First-principles data

compound & space group & case & functional & remark & result & experiment \\
\hline
scandium gold silicide (ScAuSi) & #186 & - & DFT (r2SCAN) & - & spin polarisation of the current, negative for the minority spin 0.0 %; lowest plasma frequency of any direction 0.84 eV; highest plasma frequency of any direction 1.36 eV; resistivity times mean free path 144.6 10⁻¹⁶ Ω m²; resistivity times mean free path, along the best axis 139.4 10⁻¹⁶ Ω m²; resistivity times mean free path, along the worst axis 156.3 10⁻¹⁶ Ω m² & - \\
PaO₂(IO₃) & #31 & - & DFT (r2SCAN) & without LO-TO splitting & top optical phonon 874 cm⁻¹ & - \\
KMoO2N & Cm & - & DFT (r2SCAN) & - & energy of formation -1.62 eV per atom & - \\
ScRh2Sb & Fm-3m & - & DFT (r2SCAN) & - & volume 16.5 Å³ per atom & - \\
thorium arsenide (Th₃As₄) & #220 & - & hybrid DFT (HSE06) & - & volume 24.8 Å³ per atom & - \\
PtPb₄ intermetallic & #125 & - & r2SCAN+rVV10 & - & calculated band gap 0.00 eV & band gap = 0 eV (a metal, no gap) \\
LiMgAgSn intermetallic & #216 & - & r2SCAN, from the optical spectrum & - & plasma energy of the free electrons 4.37 eV & - \\
sodium scandium titanium nitride (NaScTi₂N₄) & #166 & - & DFT (r2SCAN) & - & density 4.22 g/cm³; cohesive energy 5.87 eV/atom & - \\
Na2SnSb2 & I-42d & - & DD-r2SCANH with spin-orbit coupling & - & excess of the least direct gap over the band gap by DD-r2SCANH 0.01 eV & - \\
MoSi2-type Zr2Pd & I4/mmm & - & isotropic Eliashberg theory in PBEsol & - & superconducting temperature by isotropic Eliashberg theory 0.3 K & - \\
KLi₂PS₄ & #121 & temperature: 300 & Boltzmann equation in r2SCAN & - & mean lattice thermal conductivity in r2SCAN at 300 K 2.97 W/(m K); lattice thermal conductivity in its worst direction at 300 K by the Boltzmann equation in r2SCAN 2.27 W/(m K); ratio of the best direction's lattice thermal conductivity to the worst's at 300 K by the Boltzmann equation in r2SCAN 1.46; mean width of the phonons, as a share of their frequency, at 300 K by the Boltzmann equation in r2SCAN 2.8 %; share of the lattice thermal conductivity that is tunnelling between modes at 300 K by the Boltzmann equation in r2SCAN 7 % & - \\
Te₇O₁₂F₄ & #1 & - & r2SCAN, of the electrons alone, at long wavelengths & - & birefringence 0.081; refractive index 1.987 & - \\